First-principles data

Compound; Space group; Case; Method; Remark; Result; observed
GaInNSb; Pmn2_1, No. 31; -; SCAN+rVV10; doubtful: it includes the strain energy of another functional's geometry; formation energy from the elements -0.1 eV per atom; -
BrCa4HN2; R-3m, No. 166; -; r2SCAN+SOC; -; computed lowest direct bandgap 2.616 eV; -
AgPdPtZn; Pmmm, No. 47; -; HSEsol; -; V/N 15 Å³ per atom; -
SnSi2Ge2; Cm; -; HSE12s; -; V/N 24 Å³ per atom; -
N4Sc5; R-3m, No. 166; -; optB88-vdW; doubtful: it includes the strain energy of another functional's geometry; formation energy from the elements -2.0 eV per atom; -
RbMgAgTe2; I-4m2; -; r2SCAN meta-GGA; -; formation energy from the elements -0.9 eV per atom; -
alpha-GeTe; -; +3% strain applied along the [11-20] axis; PET-OMAD-S (machine-learned potential); -; V/N 26 Å³ per atom; unstrained GeTe (Fm-3m): volume = 27.16 Å³/atom (diffraction)
LaHfPt2Ge2; P-3m1; -; HSE06 hybrid DFT; -; "stiffness matrix element C33 160.6 GPa; stiffness matrix element C44 48.18 GPa; ν (Hill average) 0.310; longitudinal sound velocity vl (polycrystalline) 4.162 km/s; aggregate shear-wave velocity VS 2.182 km/s; Debye temperature (elastic) 268.0 K"; -
SiTe3Tl; P-31m, No. 162; -; rVV10; -; formation energy from the elements 0.0 eV per atom; -
CuInAl3GaO8; R3m; -; BEEF-vdW; doubtful: it includes the strain energy of another functional's geometry; formation energy from the elements -2.2 eV per atom; -
Mo3S4Se2; P3m1; on the lattice of Zr3S4Se2; MS-PBEl; -; total magnetic moment per atom 0.7 Bohr magnetons per atom; -
AgCeGe; P6_3mc, No. 186; -; rev-vdW-DF2; -; formation energy from the elements -0.5 eV per atom; -
CaCoRuGe2; I-4m2; -; HSE06 hybrid DFT; -; bulk modulus B 108 GPa; -
spinel ZnIn2O4; Fd-3m; -; r2SCAN+D4; -; highest phonon frequency at q = 0 for the cell used in the calculation 602.7 cm^-1; -
As3GaIn4P2; R3m, No. 160; at p = 3 GPa; PBE0; -; computed lowest direct bandgap 1.334 eV; -
Br4KRb2Tl; P2/m, No. 10; -; DFT-LDA; doubtful; hole effective mass (harmonic mean over directions) 1.074 m_0; -